- LiRuIn₂ (space group Fm3̄m): PBEsol mean atomic volume 17 Å^3/atom; vs measured: volume = 16.69 Å³/atom (diffraction)
- GeSc₂Te₄ (space group I4̄m2): PBE mean atomic volume 30 Å^3/atom
- rock-salt CaTe (space group Fm-3m), +2% uniaxial strain along [001]: r2SCAN mean atomic volume 33 Å^3/atom; vs measured: unstrained CaTe (Fm-3m): volume = 31.93 Å³/atom (diffraction)
- RbNaHI (space group P4mm), under uniaxial strain of -1% in the [001] direction: PBE+D3(BJ) mean atomic volume 33 Å^3/atom